Computed values

Zn3AsCl2Br in Pm / DFT-PBEsol / mean atomic volume: 26.2 Å^3/atom
tetragonal CaTiO3 in I4/mcm, +0.75% uniaxial strain along [110] / SOGGA11 / mean atomic volume: 11.6 Å^3/atom; vs observed: unstrained CaTiO3 (I4/mcm): volume = 11.76 Å³/atom (298 K, diffraction)
PbSn2Be2Te5 in I4mm / DFT-PBEsol / mean atomic volume: 27.4 Å^3/atom
SnSe in I4/mmm / r2SCAN+rVV10 / mean atomic volume: 28.5 Å^3/atom; vs observed: SnSe (Fm-3m): volume = 27.27 Å³/atom (diffraction)
trippkeite (CuAs2O4) / rev-vdW-DF2 / mean atomic volume: 15.0 Å^3/atom; vs observed: volume = 14.69 Å³/atom (diffraction)
cyclododecasulfur (S) / PET-OMat-S+D3(BJ) (machine-learned potential) / mean atomic volume: 25.1 Å^3/atom; vs observed: volume = 26.05 Å³/atom (diffraction)
Ca6AlSnO2 in Fm-3m, (001) biaxial strain, ε = +1.5% / SOGGA / mean atomic volume: 22.1 Å^3/atom
OsRuFe2P4 in Pm / MACE-MPA-0 (machine-learned potential) / mean atomic volume: 12.4 Å^3/atom
Pb2Zn2SeTe3 in P-4m2 / DFT-r2SCAN / mean atomic volume: 34.7 Å^3/atom
Zr6In2N in P4/mmm, -0.5% uniaxial deformation along [110] / PET-OMat-S (machine-learned potential) / mean atomic volume: 20.2 Å^3/atom
Sc2Rh4ZnAl in P4/mmm / DFT-r2SCAN / mean atomic volume: 14.8 Å^3/atom
W3ZrS7Te in P3m1, (0001) biaxial strain, ε = +0.8% / rev-vdW-DF2 / mean atomic volume: 20.0 Å^3/atom
RuCuZn2 in P4_2/mmc / DFT-PBEsol / mean atomic volume: 12.8 Å^3/atom
UNiGa5 in P4/mmm / DFT-r2SCAN (remark: not the ground state; doubtful) / mean atomic volume: 17.4 Å^3/atom; vs observed: volume = 17.32 Å³/atom (diffraction)
Rb3ReO4 in Imm2 / DFT-PBEsol / mean atomic volume: 21.8 Å^3/atom
Cu2HgSnTe4 in I-4 / DFT-PBEsol / mean atomic volume: 29.4 Å^3/atom
In3Al2P2N2As in Pm, +3% uniaxial deformation along [001] / PET-OMat-S (machine-learned potential) / mean atomic volume: 20.3 Å^3/atom
NaCd2InS4 in I-42m / DFT-PBEsol / mean atomic volume: 25.6 Å^3/atom
Hf2MoS6 in R-3, at 2 GPa / rev-vdW-DF2 / mean atomic volume: 19.4 Å^3/atom
Ti6Al2O in P-3m1, at 3 GPa / MACE-MPA-0 (machine-learned potential) / mean atomic volume: 14.8 Å^3/atom
GaIn4As2Sb3 in I-4m2, +3% uniaxial deformation along [100] / vdW-DF2 / mean atomic volume: 36.1 Å^3/atom
Y3Tl in Pm-3m / DFT-HSE06 / mean atomic volume: 29.1 Å^3/atom
IrSi in P2_1/c, (001) biaxial strain, ε = +1.2% / DFT-HSE06 / mean atomic volume: 13.7 Å^3/atom; vs observed: unstrained IrSi (Pnma): volume = 13.99 Å³/atom (diffraction)
AgNa2Cl3 in P-3m1 / DFT (LDA) / mean atomic volume: 20.0 Å^3/atom